First-principles data

1. bridgmanite (magnesium metasilicate), neutral O vacancy (next to 2 Si), cell size N_atoms = 40: LDA average displacement of first-nearest-neighbor atoms away from the defect site -0.033 angstrom, largest host-atom relaxation distance 0.108 angstrom
2. aluminium orthophosphate(001) (P2_1), film thickness 4.5 Å: PBEsol theoretical min. direct gap 5.656 eV
3. indium gallium selenide (In5GaSe6) (Cm): PBE+D3(BJ) theoretical band gap 0.32 eV
4. CaClF (P6_3/mmc): PBE theoretical band gap 5.54 eV
5. PtS3TeW (P3m1), neutral Pt on the W site, 24-atom cell, chemical potentials of the pure elements: rev-vdW-DF2 E_form 2.27 eV
6. intermetallic NiTi2 (Fm-3m): MEAM (force field) mean atomic volume 16.2 Å^3/atom [measured: NiTi2 (Fd-3m): volume = 14.94 Å³/atom (diffraction)]
7. AsPSnZn (Cc): PBEsol bulk modulus B_0 67 GPa
8. rock-salt calcium monoselenide(001) (Fm-3m), film thickness 8.8 Å: PBEsol E_surf 0.44 J/m^2
9. intermetallic Fe2Pt3PdNi2 (Cmmm): EAM (force field) bulk modulus B_0 205 GPa
10. wurtzite AlP (P63mc), (11-20) surface, 7.7 Å film: MACE-MPA-0 (machine-learned potential) E_surf 0.77 J/m^2
11. GeN4SiSn (Cm), neutral Ge vacancy (6-fold site), cell size N_atoms = 28: LDA (remark: doubtful: the moment doesn't fit the electron count, so bands are partly filled on this k-mesh) theoretical largest gap near E_F 0.828 eV, theoretical highest occupied to lowest unoccupied eigenvalue gap 0.000 eV
12. β-MgCl2 (P-3m1), sheet, 2 layers: PBE0@PBE theoretical min. direct gap 8.075 eV [measured: bulk MgCl2 (R-3m): band gap = 9.2 eV]
13. calcite-type gallium orthoborate: HSE06 theoretical largest gap near E_F 6.257 eV, theoretical highest occupied to lowest unoccupied eigenvalue gap 6.257 eV
14. zinc cadmium nickel oxide (ZnCdNi4O8) (F-43m): PBE (remark: doubtful: it includes the strain energy of another functional's geometry) formation energy -0.89 eV/atom
15. GeHfO8SiZr (I-4): MACE-MPA-0 (machine-learned potential) elastic modulus C44 72.98 GPa, max. Γ phonon freq. (computed cell) 795.6 cm⁻¹, ν_VRH 0.317, longitudinal acoustic velocity (polycrystalline average) 7.135 km s⁻¹, aggregate shear-wave velocity V_S 3.696 km s⁻¹, Debye temperature from elastic wave velocities 563.8 K
16. AsCMnNa3O7 (P2_1/m): r2SCAN magnetic moment 0.38 μB per atom
17. intermetallic HfZr3 (P6_3/mmc): PBEsol formation energy 0.00 eV/atom
18. tin copper oxide (SnCuO2) (P4mm), 2D sheet, 2-layer stack: LDA (remark: doubtful) WF 5.58 eV
19. Ti3IrSi4 (Pm), neutral Si vacancy (site 2 of 4), 32-atom cell: r2SCAN DOS near E_F (about ±0.4 eV) 0.529 states/eV per atom
20. S2Se2TaW (P-6m2): PBE+D3(BJ) elastic modulus C44 15.87 GPa
21. AlAs2Ga3N2 (P3m1), neutral As vacancy (next to 3 Al and 1 Ga), 32-atom cell, chemical potentials of the pure elements: PET-OMAD-S (machine-learned potential) E_form 1.39 eV
22. titanium disulphide (P-3m1), 2D sheet, 5-layer stack: rev-vdW-DF2 theoretical band gap 0.00 eV [measured: TiS2 (P-3m1): band gap = 1.0 eV (film, 1 layer, ARPES)]
23. scandium bismuth iron oxide (ScBi2FeO6) (R3): mBJ (remark: not the ground state) largest local magnetic moment (spin contribution) 4.123 Bohr magnetons
24. niobium tungsten molybdenum sulfide (NbW2MoS8) (P-6m2), neutral S vacancy (site 2 of 4), cell size N_atoms = 36: GFN1-xTB (tight binding) DOS near E_F (about ±0.4 eV) 0.278 states/eV per atom